DFT results

MS-PBEl predicts that LuVNO [P4/mmm] has a computed widest gap near the Fermi level of 0.835 eV and a computed gap between filled and empty levels of 0.835 eV.

HSE06 predicts that a tin dopant on an aluminum site (site 2 of 2) in ScAl2GaO6 [R3] (1/8 substitution) has a computed widest gap near the Fermi level of 3.589 eV, a computed gap between filled and empty levels of 0.949 eV, a net spin moment of the cell of 0.988 μB and a largest spin moment on one atom of 0.358 μB.

r2SCAN gives a neutral native silicon interstitial in CuRhSiS4 [Imma] (cell size N_atoms = 56) a computed widest gap near the Fermi level of 0.672 eV and a computed gap between filled and empty levels of 0.201 eV.

r2SCAN predicts that a rhodium dopant on a molybdenum site in scheelite-type strontium molybdate (Rh doping level: 25%) (remark: doubtful) has a computed widest gap near the Fermi level of 0.999 eV.

HSE06+D3(BJ) predicts that a neutral missing gallium atom (site 2 of 3) in ordered Ga0.75Al0.25Se [P63mc] (cell size N_atoms = 48) has a computed widest gap near the Fermi level of 0.719 eV and a computed gap between filled and empty levels of 0.000 eV.

r²SCAN0 predicts that Ga4BAs5 [I-4] has a computed widest gap near the Fermi level of 2.880 eV and a computed gap between filled and empty levels of 2.880 eV.

B3LYP predicts that RbCu2Br3 [Cmcm] has a computed widest gap near the Fermi level of 3.470 eV and a computed gap between filled and empty levels of 3.470 eV.

mBJ predicts that trirutile magnesium tantalate has a computed widest gap near the Fermi level of 4.270 eV and a computed gap between filled and empty levels of 4.270 eV. Measurements on it find a band gap of 4.28 eV (absorption edge in optical transmission).

HSE06 gives a neutral P-on-I antisite in Ba2PI [R-3m] (28-atom cell) a computed widest gap near the Fermi level of 1.448 eV, a net spin moment of the cell of 2 μB and a largest spin moment on one atom of 0.516 μB.

PBEsol predicts that SrPb3S4 [Cmmm] has a computed widest gap near the Fermi level of 0.594 eV and a computed gap between filled and empty levels of 0.594 eV.

HISS gives Cl substituting for Br in Pb2As3O6Br [P21/m] (1 in 4) a computed widest gap near the Fermi level of 4.936 eV and a computed gap between filled and empty levels of 4.936 eV.

SCAN0 gives a titanium dopant on a vanadium site in zirconium vanadate [Pa-3] (1/8 substitution) a computed widest gap near the Fermi level of 2.845 eV, a net spin moment of the cell of 1 μB and a largest spin moment on one atom of 0.320 μB. Experiment gives undoped ZrV2O7 (Pa-3) an optical gap of 2.05 eV (ceramic, 298 K, UV-vis absorption).

HSE06 gives Zn3S2Se [Cmc21] a computed widest gap near the Fermi level of 3.056 eV and a computed gap between filled and empty levels of 3.056 eV.

DD-RSH-CAM gives zinc silicon nitride [R3m] a computed widest gap near the Fermi level of 2.677 eV and a computed gap between filled and empty levels of 2.677 eV.

DD-r²SCANH predicts that a sulfur dopant on an oxygen site (site 3 of 3) in thortveitite-type lutetium pyrosilicate (1/28 substitution) has a computed widest gap near the Fermi level of 6.985 eV and a computed gap between filled and empty levels of 6.985 eV. When undoped Lu2Si2O7 (C2/m) is measured, the optical gap is 7.15 eV (10 K, exciton peak in synchrotron VUV luminescence excitation).

M08-HX predicts that a neutral missing tin atom (site 2 of 3) in Sn3GeO5 [P21] (cell size N_atoms = 36) has a computed widest gap near the Fermi level of 4.495 eV and a computed gap between filled and empty levels of 4.495 eV.

HSE06 gives a fluorine dopant on an oxygen site in BaSr3Sb2O [I4mm] (1/5 substitution) a computed widest gap near the Fermi level of 1.294 eV and a computed gap between filled and empty levels of 0.000 eV.

DD-RSH-CAM gives Sb substituting for Bi in CsGeBiBr6 [P312] (16.7% Sb) a computed widest gap near the Fermi level of 4.599 eV and a computed gap between filled and empty levels of 4.599 eV.

r2SCAN predicts that scheelite-type hafnium germanate has a computed widest gap near the Fermi level of 4.997 eV and a computed gap between filled and empty levels of 4.997 eV.

HSE06 gives delafossite CuInO2 [R-3m] a computed widest gap near the Fermi level of 1.705 eV and a computed gap between filled and empty levels of 1.705 eV.

DD-r²SCANH predicts that a titanium dopant on a vanadium site (site 1 of 2) in barium metavanadate [C222] (1/6 substitution) has a computed widest gap near the Fermi level of 3.919 eV, a computed gap between filled and empty levels of 3.919 eV, a net spin moment of the cell of 1 μB and a largest spin moment on one atom of 0.530 μB.

DD-r²SCANH predicts that InGa7P2As6 [Cmm2] has a computed widest gap near the Fermi level of 1.475 eV and a computed gap between filled and empty levels of 1.475 eV.

HSE06 predicts that a neutral missing sulfur atom (6-fold site) in a sheet of Sb2STe2 (cell size N_atoms = 40) (remark: doubtful: the cells may differ in a second way, such as a distortion that only some of them made, so their differences needn't come from the stated change) has a computed widest gap near the Fermi level of 1.331 eV and a computed gap between filled and empty levels of 1.331 eV.

r²SCAN+rVV10 predicts that a nickel dopant on an indium site (site 1 of 2) in c-indium oxide (1/16 substitution) has a computed widest gap near the Fermi level of 0.971 eV and a computed gap between filled and empty levels of 0.345 eV. Experimentally, undoped In2O3 (Ia-3) has an optical gap of 3.7 eV.